Ti5Si3 (P63/mcm): calculated and measured properties

C44: experiment: 93 GPa (hexagonal Ti5Si3, 298 K) | calculated: revTPSS 102 GPa; DFT-HSE06 110 GPa; PBE0 114 GPa; DFT-PBEsol 99.3 GPa; DFT-r2SCAN 102 GPa; r2SCAN+D4 104 GPa; vdW-DF3-opt2 93.6 GPa; DFT-PBE 92.8 GPa; DFT (LDA) 102 GPa; optB88-vdW 87.5 GPa; optB86b-vdW 93.4 GPa; B3LYP 96.6 GPa; rVV10 90.7 GPa; MS2 102 GPa
Lattice constant c: experiment: 5.16 Å (D8_8, Mn5Si3 type); 5.143 Å (hexagonal); 5.141 Å (hexagonal) | calculated: DFT (LDA) 5.017 Å; PBE0 5.09 Å; vdW-DF3-opt2 5.092 Å; DFT-r2SCAN 5.113 Å; HSEsol 5.053 Å; r2SCAN+D4 5.095 Å; DFT-HSE06 5.093 Å; DFT-PBEsol 5.07 Å; r2SCAN-L 5.111 Å; PBE+D3 5.041 Å; OFR2 5.086 Å; rVV10 5.134 Å; SCAN 5.103 Å; DFT-PBE 5.13 Å
Thermal expansion at 300 K: experiment: 10.8 10⁻⁶/K (approximate); 10.5 10⁻⁶/K (298 to 1273 K) | calculated: DFT-r2SCAN 7.7 10⁻⁶/K; a learned potential, quasi-harmonic to first order, on a structure that the potential relaxed and DFT didn't 8 10⁻⁶/K